Calculated properties

## tetragonal Ba$_{2}$SrTi$_{3}$O$_{9}$ (#99)
PBEsol results
calculated max. energy gap near E$_{F}$: 1.829 eV
calculated HOMO-LUMO gap: 1.829 eV

## GeTe (Cm), C substituting for Ge, under -1.5% of biaxial strain in the (11-20) plane, 1 in 16
PBE0@PBE results
calculated max. energy gap near E$_{F}$: 0.955 eV
calculated HOMO-LUMO gap: 0.955 eV
experiment: undoped GeTe (amorphous): optical gap = 0.5 eV (300 K, photon energy where absorption coefficient is 100 cm-1, optical absorption)

## Pb2MoWO8 (I-4)
r2SCAN results
calculated max. energy gap near E$_{F}$: 3.179 eV
calculated HOMO-LUMO gap: 3.179 eV

## tetragonal ordered HfSn$_{0.5}$Si$_{0.5}$O$_{4}$ (#119), neutral Hf$_{Sn}$, 48-atom cell
PBEsol results
calculated max. energy gap near E$_{F}$: 3.634 eV
calculated HOMO-LUMO gap: 3.634 eV

## sinoite (Si$_{2}$N$_{2}$O), neutral H$_{i}$, 40-atom cell
HSE06@PBE results
calculated max. energy gap near E$_{F}$: 4.673 eV
calculated HOMO-LUMO gap: 4.673 eV
total spin moment m$_{s}$ of the cell: 1 Bohr magnetons
largest on-site spin moment: 0.256 Bohr magnetons

## orthorhombic ZrSe$_{2}$ (#29), Hf$_{Zr}$, 1 in 8
PBEsol0 results
calculated max. energy gap near E$_{F}$: 1.787 eV
calculated HOMO-LUMO gap: 1.787 eV
experiment: undoped ZrSe2 (P-3m1): band gap = 1.2 eV

## tetragonal InPS$_{4}$ (#82), neutral V$_{In}$, 30-atom cell
HSE06@PBE results
calculated max. energy gap near E$_{F}$: 1.873 eV
calculated HOMO-LUMO gap: 0.826 eV
experiment: undoped InPS4 (I-4): band gap = 3.44 eV

## wurtzite Si$_{0.5}$Ge$_{0.5}$, In$_{Si}$, 1 in 18
PBE results
calculated max. energy gap near E$_{F}$: 0.242 eV
calculated HOMO-LUMO gap: 0.000 eV
experiment: Si0.5Ge0.5 (alloy, amorphous): optical gap = 1.43 eV (film, hydrogenated a-Si,Ge:H, about 50 at.% Ge, magnetron sputtered, Tauc plot)